Calculated properties

Fe3Co2Be (space group No. 123) | r2SCAN | mean atomic volume 10.9 Å^3/atom
Lu4Cu4Mn3FeSc4O20 (space group Pm) | r2SCAN+U | mean atomic volume 12.5 Å^3/atom
Zr4PtB6 (space group No. 65) | r2SCAN | mean atomic volume 11.8 Å^3/atom
Zr(CO3)2 (space group No. 60) | r2SCAN+rVV10 | mean atomic volume 14.1 Å^3/atom
Sr4CaSi2 (space group No. 194) | r2SCAN | mean atomic volume 38.9 Å^3/atom
CdGeBi2 (space group No. 122) | r2SCAN | mean atomic volume 34.8 Å^3/atom
BaNiC (space group No. 139) | r2SCAN | mean atomic volume 21.4 Å^3/atom
Sc3Se5 (space group No. 2) | r2SCAN+rVV10 | mean atomic volume 24.0 Å^3/atom
Pd3Pb (space group No. 221) | r2SCAN | mean atomic volume 16.9 Å^3/atom [experiment: volume = 16.16 Å³/atom (diffraction)]
K2Hg3Sn2 (space group No. 166) | r2SCAN+rVV10 | mean atomic volume 34.1 Å^3/atom
BaV2O2F8 (space group No. 2) | HSE06 | mean atomic volume 21.1 Å^3/atom
Sr2La2Fe8Ge3Si5 (space group No. 99) | r2SCAN | mean atomic volume 17.8 Å^3/atom
Fe3Ge (space group No. 221) | PBEsol | mean atomic volume 11.5 Å^3/atom [experiment: Fe3Ge (P63/mmc): volume = 12.21 Å³/atom (diffraction)]
HfGaC (space group No. 129) | r2SCAN | mean atomic volume 16.5 Å^3/atom
AuGaZrO4 (space group C2/m) | r2SCAN | mean atomic volume 14.3 Å^3/atom
LuGa3O6 (space group No. 15) | r2SCAN+rVV10 | mean atomic volume 11.3 Å^3/atom
Ga2ReN3 (space group P3) | r2SCAN | mean atomic volume 11.2 Å^3/atom
Pd7In5 (space group No. 12) | r2SCAN | mean atomic volume 17.0 Å^3/atom
SrGe2O5 (space group No. 78) | r2SCAN+U | mean atomic volume 12.8 Å^3/atom
LaCuZrN2 (space group No. 156) | r2SCAN | mean atomic volume 18.2 Å^3/atom
SrPbLaFeO6 (space group No. 4) | r2SCAN+U | mean atomic volume 13.5 Å^3/atom
K3TiMn2P3S (space group No. 8) | r2SCAN+rVV10 | mean atomic volume 24.5 Å^3/atom
IrSi (space group No. 198) | r2SCAN | mean atomic volume 13.2 Å^3/atom [experiment: IrSi (Pnma): volume = 13.99 Å³/atom (diffraction)]
In2MoO3 (space group No. 2) | r2SCAN | mean atomic volume 16.3 Å^3/atom
MoSiC2 (space group No. 186) | r2SCAN | mean atomic volume 10.3 Å^3/atom
Fe2B3 (space group No. 11) | r2SCAN | mean atomic volume 7.8 Å^3/atom
Ge3TaSb23Se43 (space group P3), no spin | r2SCAN+rVV10 | mean atomic volume 40.6 Å^3/atom
Mn3As (space group No. 63) | r2SCAN+rVV10 | mean atomic volume 14.5 Å^3/atom
Mg4HgO5 (space group C2/m) | r2SCAN+rVV10 | mean atomic volume 10.6 Å^3/atom
hexagonal Ge2Sb2Te5 (space group P-3m1) | rev-vdW-DF2 | mean atomic volume 30.7 Å^3/atom
orthorhombic SrPbO3 (space group Pnma) | r2SCAN | mean atomic volume 14.8 Å^3/atom [experiment: volume = 14.54 Å³/atom (diffraction)]
h-BN-type ZnO | r2SCAN | mean atomic volume 11.3 Å^3/atom [experiment: ZnO (P63mc): volume = 11.90 Å³/atom (298 K, diffraction)]